DFT results

compound & space group & case & expt. & theory & result \\
\hline
rutile-type CaBr2 & P42/mnm & +2% uniaxial strain along [110] & - & PBEsol & hole mass (harmonic mean over directions) 1.670 m_e; energy relative to the unstrained cell 1.743 meV/atom; uniaxial stress, positive in tension 0.890 GPa \\
rhombohedral gallium lutetium oxide (GaLu$_{3}$O$_{6}$) & R3 & - & - & LDA & mean electron mass 0.36 m_e \\
MgGeN2 & Ima2 & - & MgGeN2 (Pna21): density 4.41 g/cm³ (X-ray density, X-ray powder diffraction) & PBE & lattice constant a 5.536 Å; lattice constant b 7.520 Å; lattice constant c 5.291 Å; density 3.768 g/cm³; mean distance to the nearest neighbour 1.893 Å \\
monoclinic indium gallium aluminum nitride (In$_{2}$GaAlN$_{4}$) & Pm & - & - & TPSS & volume 13.4 Å³/atom \\
orthorhombic Li$_{2}$FeSiO$_{4}$ & Amm2 & - & Li2FeSiO4 (Pmn21): volume 10.44 Å³/atom (diffraction) & PET-OMat-S (machine-learned potential) & volume 10.7 Å³/atom \\
hexagonal CuSe & - & +1.5% biaxial strain in the (0001) plane, other dimensions held & - & MACE-MPA-0 (machine-learned potential) & energy relative to the unstrained cell 4.864 meV/atom; mean in-plane stress, positive in tension 2.432 GPa \\
orthorhombic SnGeSi$_{4}$ & Imm2 & -2.25% biaxial strain in the (001) plane & - & LDA & volume 21.6 Å³/atom \\
orthorhombic zirconium titanium nitride (ZrTi$_{3}$N$_{4}$) & Cmmm & +1.6% biaxial strain in the (001) plane, other dimensions held & - & r2SCAN & mean distance to the nearest neighbour 2.167 Å; shortest distance from Ti to its first shell of neighbours 2.137 Å; longest distance from Ti to its first shell of neighbours 2.204 Å \\